Computed values

Q: What does DFT-PBEsol give for Pb3MgS4 (Cmmm)?
A: The Debye temperature from elastic constants is 255.3 K.

Task: estimate the DFT-PBEsol result for Si2CO6 (C2) (+1% biaxial strain in the (001) plane) (remark: without LO-TO splitting).
Answer: highest Γ-point phonon frequency 1162 cm^-1

Q: What does HISS give for MnP-type PdSi (Pnma)?
A: The volume is 14.5 A^3/atom.
Experiment gives PdSi (Pnma) a volume of 14.65 Å³/atom (diffraction).

Q: What does GFN1-xTB (tight binding) give for SiSn (P4122) (+1.8% shear strain between [100] and [001])?
A: The strain energy is -7.422 meV atom⁻¹ and the shearing stress is -0.130 GPa.

Q: What does SCAN+rVV10 give for Ba2BiCl (R-3m)?
A: The calculated lowest direct bandgap is 1.002 eV.

Q: What does vdW-DF2 give for Au<sub>3</sub>CoNi<sub>12</sub> (P4/mmm)?
A: The volume is 13.4 A^3/atom.

Q: What does DFT-r2SCAN give for Pt2Mo-type Ni<sub>2</sub>V (Immm) ((001)-plane biaxial strain: +3.6%)?
A: The lattice parameter a is 2.593 Å, the b is 3.658 Å, the lattice parameter c is 7.361 Å, the density is 8.007 g/cc, the average nearest-neighbor distance is 2.432 Å and the distance from nickel to the closest atom in its first coordination shell is 2.432 Å.
When Ni2V (Immm) is measured, a = 2.559, b = 3.549, c = 7.641 Å (diffraction, on the paper's own axes).

Q: What does DFT-PBEsol give for ordered Ge<sub>0.5</sub>Sn<sub>0.25</sub>Si<sub>0.25</sub>O<sub>2</sub> (Imm2)?
A: The harmonic average of the effective mass of holes over crystal directions is 1.316 m0.